Compound  Symmetry  Case  Method  Mean atomic volume [Å³/atom]  observed
Al$_{2}$CoNb$_{5}$  I4/mcm  -  PBEsol  16.3  -
Be$_{5}$H$_{2}$Se$_{4}$  I$\bar{4}$  -  r2SCAN  14.4  -
CuNi$_{3}$Si$_{4}$  Pm  -  r2SCAN  12.2  -
chromium tantalate  P2/c  -  r2SCAN+U  10.7  -
InMg$_{2}$B$_{2}$  P6$_{3}$/mmc  -  r2SCAN  14.5  -
ZnBe$_{3}$Sc$_{2}$  P6$_{3}$/mmc  -  r2SCAN  13.8  -
Zn2HfSnN4  P21  -  r2SCAN  13.4  -
Ca2SnGeTe4  Imma  -  r2SCAN+rVV10  30.8  -
Al$_{3}$Na$_{4}$Ge$_{3}$O$_{12}$I  P$\bar{4}$3n  -  r2SCAN  16.8  volume 16.79 Å³/atom (diffraction)
CsRbHfO3  Pnma, #62  -  r2SCAN+rVV10  20.0  -
MgPd2Sn  Fm-3m  -  r2SCAN  16.7  -
ordered Sn$_{0.5}$Ge$_{0.5}$S  P2$_{1}$/m  -  r2SCAN+rVV10  27.0  -
Pb3MnTe4  Pm-3m  -  r2SCAN+rVV10  32.3  -
Sn$_{2}$LiKTe$_{3}$  P6$_{3}$/mmc  -  r2SCANh  32.8  -
Al$_{2}$Ga$_{6}$Ni$_{9}$Mg$_{2}$  R$\bar{3}$m  -  r2SCAN  13.3  -
ordered Ge$_{0.25}$Si$_{0.75}$C  Pmc2$_{1}$  -  HSE06  10.7  -
Al$_{2}$PtFe  P4/mmm  spin-restricted  r2SCAN  12.9  -
NdGd3Ge4O14  R-3m, #166  -  r2SCAN  11.5  -
Ta$_{2}$TiO$_{4}$N$_{2}$  P$\bar{1}$  -  r2SCANh  10.3  -
Al$_{4}$Be$_{2}$Ni  Cmcm  -  r2SCAN  12.6  -
bismuth tantalate  C2/c  -  r2SCANh  13.1  BiTaO4 (Pnna): volume 13.72 Å³/atom (diffraction)
DyZrSb  I4/mmm  -  r2SCAN  25.2  -
ThYGeAs  R3m  -  r2SCAN+rVV10  26.3  -
Be2ZrGeN4  I-42m  -  r2SCAN  10.2  -
Ag$_{6}$Ge$_{4}$Si$_{4}$BP$_{13}$  I$\bar{4}$  -  r2SCAN  18.4  -
BaLiO  P4/nmm  -  r2SCAN  21.6  -
Pb$_{2}$TiO$_{6}$Te  R3  -  HSE06  15.3  -
Pt$_{3}$Ge$_{2}$  P$\bar{3}$m1  -  PBEsol  16.8  Pt3Ge2 (Pnma): volume 15.83 Å³/atom (diffraction)
TaTiB$_{2}$  Pmc2$_{1}$  -  r2SCAN  10.9  -
Cu$_{3}$YO$_{6}$  C2/c  -  r2SCAN+U  12.9  -
Ba3Pd2  P-3m1  -  r2SCAN  41.4  -
InGaS2  P63mc  -  r2SCAN+rVV10  23.9  -